DFT results

We ran r2SCAN meta-GGA on Mo3Al2Si4 in C2 and found that its density is 6.04 g/cc, its decomposition energy (negative if stable) is 2 meV atom⁻¹, its cohesive energy E$_{c}$ is 5.19 eV atom⁻¹ and its electronic density of states at the Fermi level N(E$_{F}$) is 0.49 per eV per atom.
When Gd15LuBi16O48 in R3 is calculated with r2SCAN meta-GGA (remark: the magnetic order is undecided), the maximum on-site magnetic moment is 6.85 μ_B, the saturation magnetization is 0.06 T and the min(E$_{non}$-FM) − E$_{FM}$ is -3 meV per magnetic atom.
We ran the study of a defect (r2SCAN+rVV10, against HSE06's band edges) on S at an interstitial site (S$_\text{i}$) in CsK$_{2}$Au$_{3}$Sb$_{2}$ in #166 and found that its mid-gap defect formation energy in the most favourable chemical-potential limit is 1.37 eV and its interstitial E$_{f}$ at E$_{F}$ = E$_{g}$/2 (elemental chemical potential) is -0.07 eV.
When Ba$_{2}$CoF$_{6}$ in #139 is calculated with r2SCAN+U, the ΔH$_{f}$ is -3.59 eV atom⁻¹.
When Cs$_{2}$Sn$_{2}$Se$_{5}$ in #15 is calculated with r2SCAN+rVV10, the volume per atom is 33.2 A^3/atom.
When beta-mercuric chromate is calculated with r2SCAN meta-GGA, the density is 5.84 g/cc, the decomposition energy (negative if stable) is -20 meV atom⁻¹ and the cohesive energy E$_{c}$ is 3.87 eV atom⁻¹. As measured, HgCrO4 (monoclinic) has a density of 6.06 g/cm³ (298 K).
We ran r2SCAN meta-GGA on Ti$_{3}$InC$_{2}$ MAX phase and found that its magnetization M is 0.00 μ_B/atom.
We ran a search for surface states (r2SCAN) on calcium magnesium metasilicate diopside (remark: may differ on a face or cut of like energy) and found that its computed in-gap extent of unoccupied surface states below the bulk CBM is 0.38 eV, its computed extent of occupied surface states into the band gap is 0.43 eV and its computed portion of the bandgap spanned by surface states is 0.81 eV.
We ran r2SCAN+rVV10 on a (11$\bar{2}$0)-oriented surface of LiScTeSe in #156 and found that its surface energy is 0.63 J m⁻².
We ran RPBE on the (121) surface of Ni4Ir in I4/m and found that its RPBE-calculated oxygen adsorption energy ΔE_O* is 0.43 eV.
We ran r2SCANh on Cd$_{7}$Ga$_{8}$SnP$_{8}$S$_{8}$ in #1 and found that its volume per atom is 22.6 A^3/atom.
We ran r2SCAN+rVV10 on Bi2MgSnO6 in P21/c and found that its magnetization M is 0.00 μ_B/atom.
We ran r2SCAN meta-GGA on Mg$_{4}$V$_{2}$O$_{9}$ in #165 and found that its density is 3.83 g/cc, its decomposition energy (negative if stable) is 70 meV atom⁻¹ and its cohesive energy E$_{c}$ is 5.57 eV atom⁻¹.
We ran r2SCAN meta-GGA on a (111)-oriented surface of AgIn$_{2}$ in #225 and found that its surface energy is 0.61 J m⁻².
We ran r2SCAN, against HSE06's band edges on interstitial N in Ru2Si3 in Pbcn and found that its E$_{C}$ − E$_{D}$ is 0.54 eV and its acceptor ionization energy ΔE$_{A}$ from the valence band edge is 0.55 eV.
When a (112)-oriented surface of D022 tantalum trialuminide is calculated with PET-MAD, the MLIP molecular adsorption energy of H$_{2}$O (MLIP-relaxed structures) is -0.86 eV.
We ran r2SCAN meta-GGA on MgTa2N4 in Cmcm and found that its density is 9.45 g/cc, its decomposition energy (negative if stable) is 89 meV atom⁻¹ and its cohesive energy E$_{c}$ is 6.46 eV atom⁻¹.
We ran r2SCAN meta-GGA on potassium zinc phosphate (KZnPO$_{4}$) in #4 and found that its volume per atom is 14.3 A^3/atom. When KZnPO4 (Pna21) is measured, the volume is 15.30 Å³/atom (diffraction).
We ran r2SCAN meta-GGA on CuIn$_{7}$Ga$_{8}$Al$_{16}$O$_{48}$ in #5 and found that its density is 4.75 g/cc, its decomposition energy (negative if stable) is 121 meV atom⁻¹ and its cohesive energy E$_{c}$ is 5.45 eV atom⁻¹.
When Ca$_{4}$ZnO$_{5}$ in #79 is calculated with an estimate of Ce³⁺'s light (PBEsol ΔSCF and a learned potential's force constants, scaled to measurement), the est. Ce(III) 5d-to-4f transition energy in emission is 2.27 eV.
When Ti$_{4}$AlN$_{2}$ in #63 is calculated with HSE06 hybrid DFT, the computed band gap E$_{g}$ is 0.00 eV.
We ran r2SCAN+rVV10 on Bi2SbTe2S in P-3m1 and found that its density is 7.18 g/cc, its decomposition energy (negative if stable) is 8 meV atom⁻¹, its cohesive energy E$_{c}$ is 2.91 eV atom⁻¹ and its electronic density of states at the Fermi level N(E$_{F}$) is 0.02 per eV per atom.
When PbNi$_{7}$Ge$_{12}$O$_{32}$ in #8 is calculated with r2SCAN+U, the modulus of elasticity in shear is 61 GPa and the Young's modulus of elasticity is 161 GPa.
When In$_{5}$SnSb$_{3}$Te in #1 is calculated with derived from HSE06, and from the study of doping limits (r2SCAN+rVV10, against HSE06's band edges), the energy span from the hole-doping limit to the electron-doping limit is 0.29 eV.
When a (10$\bar{1}$4)-oriented surface of strontium orthoborate (Sr$_{3}$(BO$_{3}$)$_{2}$) in #167 is calculated with r2SCAN meta-GGA, the surface energy is 0.75 J m⁻².
When Y3In in Pm-3m is calculated with r2SCAN meta-GGA, the volume per atom is 29.0 A^3/atom.
When ScInN2 in Pna21 is calculated with r2SCAN meta-GGA, the B$_{0}$ is 143 GPa.
When FeTeSe in #198 is calculated with HSE06 hybrid DFT, the computed band gap E$_{g}$ is 1.37 eV.
We ran r2SCAN meta-GGA on MnBO$_{3}$ in #15 and found that its computed band gap E$_{g}$ is 0.75 eV.
We ran r2SCAN+rVV10 on AsTeSe$_{2}$ in #1 and found that its modulus of elasticity in shear is 6 GPa and its Young's modulus of elasticity is 14 GPa.
We ran r2SCAN meta-GGA on Hg$_{16}$Cd$_{15}$PdO$_{16}$Se$_{16}$ in #1 and found that its volume per atom is 21.3 A^3/atom.
We ran r2SCAN+rVV10 on beta-tellurium trioxide and found that its density is 6.45 g/cc, its decomposition energy (negative if stable) is -79 meV atom⁻¹ and its cohesive energy E$_{c}$ is 3.77 eV atom⁻¹. In experiments on it, the density is 5.08 g/cm³ (288 to 298 K).